First-principles data

## zinc-blende CdTe (F4̄3m), (110) face, 9.1 Å thin film
HSE results
ionization potential: 5.73 eV
observed: ionisation energy = 5.78 eV ((110) face)

## V₂MnFe (P4/mmm), (110) face, 6.0 Å thin film
GGA-PBEsol results
remark: doubtful
surface energy: 3.08 J/m²

## Ga₂AlP₂As (P3m1), (112̄0) face, 5.9 Å thin film
RPBE results
calculated band gap: 0.40 eV

## SnSSe (C2/m), two-dimensional structure, 3L
HSE06@PBE results
ionization potential: 6.54 eV